First-principles data

1. BaMg2Bi2 (I4/mmm), (101) surface, 13.2 Å film: HISS (remark: doubtful: it includes the strain energy of another functional's geometry) surface energy γ 0.49 J m⁻²
2. chalcopyrite CdSnAs2 (I-42d, tetragonal), Sn-site Si, sublattice concentration 1/10: DFT (r2SCAN) a-axis lattice constant 6.118 Å, unit cell dimension c 11.92 Å, ⟨d⟩ from the doped site to its 4 NNs 2.386 Å, relative change in volume per atom -1.858 %
3. Sr2MnGe2OS6 (P-421m): DFT (PBEsol) (remark: not the ground state) largest single-site spin moment (m_max) 4.092 μ_B
4. ZrTi5C6 (P4/mmm, tetragonal), C-site N (site 3 of 4), sublattice concentration 1/24: DFT (PBEsol) ΔE_sub -2.68 eV
5. Ba3Mg4Au4 (Immm): DFT (r2SCAN) near-Fermi-level density of states (DOS, window half-width ≈ 0.4 eV) 0.530 states/eV per atom
6. Sc2Cu2In (P4/mbm, tetragonal): MS-PBEl (remark: doubtful: the k-mesh, or the interpolation on it, may be too coarse) near-Fermi-level density of states (DOS, window half-width ≈ 0.4 eV) 0.657 states/eV per atom
7. CsPdBr3 (C2/c, monoclinic): PET-OMAD-S (machine-learned potential) modulus of rigidity (Hill average) 4.77 GPa, Young's modulus E in the Hill approximation 12.28 GPa, Poisson's ratio (Voigt–Reuss–Hill average) 0.288, polycrystalline longitudinal sound velocity 1.846 km s⁻¹, speed of sound (shear waves, polycrystal) 1.006 km s⁻¹, θD^el 103.4 K
8. MnAu5Zn2 (Pbam), neutral Mn-on-Zn antisite, 32-atom cell: DFT (r2SCAN) near-Fermi-level density of states (DOS, window half-width ≈ 0.4 eV) 0.333 states/eV per atom, spin polarization near the Fermi level -16.27 %, total spin moment per cell 21.63 μ_B, largest single-site spin moment (m_max) 4.335 μ_B
9. Sr3LaTa2Fe2O12 (P1, triclinic), O-site F (site 3 of 12), 8.33% F doping: DFT (r2SCAN) (remark: doubtful: two programs disagree under PBEsol) near-Fermi-level density of states (DOS, window half-width ≈ 0.4 eV) 0.065 states/eV per atom, spin polarization near the Fermi level -100 %, total spin moment per cell 8 μ_B, largest single-site spin moment (m_max) 3.557 μ_B
10. MgFeRhPt (F-43m, cubic), Rh-site Ni, sublattice concentration 1/8: DFT (r2SCAN) ΔE_sub 0.77 eV
11. Gd2O3 (Ia-3, cubic), O-site P, sublattice concentration 1/24: SevenNet-0 (machine-learned potential) ΔE_sub 6.31 eV
12. YHfN2 (R-3m), (11-20) surface, 6.5 Å film: hybrid DFT (HSE06) near-Fermi-level density of states (DOS, window half-width ≈ 0.2 eV) 0.448 states/eV per atom
13. YCu4Ga8 (C2/m, monoclinic), neutral interstitial C, simulation box of 26 atoms: BEEF-vdW near-Fermi-level density of states (DOS, window half-width ≈ 0.4 eV) 0.278 states/eV per atom
14. Sc4SnC2Se (P-6m2, hexagonal): hybrid DFT (HSE06) calculated bandgap 0.00 eV
15. Mg4Zn3 (P6/mmm, hexagonal), Mg-site Ag (14-fold site), sublattice concentration 1/24: hybrid DFT (HSE06) (remark: doubtful: it includes the strain energy of another functional's geometry) ΔE_sub -0.19 eV
16. Ga2Te5 (C2/m, monoclinic), 2D sheet, thickness of 2 layers: rVV10 calculated bandgap 0.60 eV [observed: Ga2Te5 (I4/m): smallest direct gap 1.36 eV (film, optical absorption corrected for scattering)]
17. VCr8 (I4/mmm, tetragonal), (110) surface plane, 12.0-Å-thick slab: DFT (r2SCAN) mean NN distance 2.417 Å, height difference between the highest and lowest nuclei in the film 9.987 Å, minimum atomic pair distance r_min 2.396 Å
18. SrLu2O4 (Cmcm, orthorhombic), Sr-site In, sublattice concentration 1/4: hybrid DFT (HSE06) a-axis lattice constant 3.310 Å, b lattice parameter 10.92 Å, unit cell dimension c 11.02 Å, ⟨d⟩ from the doped site to its 6 NNs 2.629 Å, relative change in volume per atom 0.278 %
19. double perovskite Ca2NiWO6: LDA+U largest single-site spin moment (m_max) 1.732 μ_B [observed: ordered moment 1.94 μB (for Ni, 10 K, neutron powder diffraction)]
20. Sc6Sn2N (Fm-3m, cubic), (111) surface plane, 15.4-Å-thick slab: DFT (PBEsol) surface energy γ 1.25 J m⁻²
21. Ba3AlSb2O9 (P-3m1, trigonal), O-site N (next to 2 Sb), sublattice concentration 1/18: DFT (r2SCAN) a-axis lattice constant 5.725 Å, unit cell dimension c 7.021 Å, ⟨d⟩ from the doped site to its 2 NNs 1.988 Å, relative change in volume per atom -1.496 %
22. La3Pd2Au3 (Cmcm, orthorhombic), (110) surface plane, 7.7-Å-thick slab: HISS calculated bandgap 0.00 eV
23. AgCu2PS4 (Pmn21, orthorhombic), Cu-site Mn, sublattice concentration 1/8: r2SCAN+rVV10 calculated widest band gap in the vicinity of the Fermi level 0.607 eV, calculated gap between the highest occupied and lowest unoccupied levels 0.607 eV
24. GaPSe4 (P-42c, tetragonal), Se-site Sb, sublattice concentration 1/32: DD-RSH-CAM (remark: doubtful) calculated widest band gap in the vicinity of the Fermi level 1.330 eV
25. IrRh4 (R-3m), (10-11) surface, 9.3 Å film: DFT (r2SCAN) surface energy γ 2.68 J m⁻²
26. VW4Si10 (Fmmm, orthorhombic): hybrid DFT (HSE06) (remark: doubtful: it includes the strain energy of another functional's geometry) ΔEf -0.39 eV/atom
27. Ag2GeS3 (Imm2, orthorhombic): BEEF-vdW (remark: doubtful: it includes the strain energy of another functional's geometry) ΔEf -0.24 eV/atom [observed: Ag2GeS3 (Cmc21): formation enthalpy -198 kJ/mol (298 K, EMF)]
28. Cs2GeF2Cl4 (I4/mmm), Al substituting for Ge, 1 in 4: DFT-LDA ΔE_sub -1.91 eV
29. Y2Rh3Si (P63/mmc, hexagonal): hybrid DFT (HSE06) near-Fermi-level density of states (DOS, window half-width ≈ 0.4 eV) 0.404 states/eV per atom
30. UFe5Si3 (P4/mmm, tetragonal), Si-site Ge (8-fold site), sublattice concentration 1/12: DFT (PBEsol) (remark: doubtful) ΔE_sub 0.89 eV
31. Hf2In4Ga (P4/mbm, tetragonal), (100) surface plane, 10.0-Å-thick slab: DFT (r2SCAN) surface energy γ 1.36 J m⁻²
32. SrPbSe2 (P4/mmm, tetragonal): BLYP effective mass of electrons 0.16 mₑ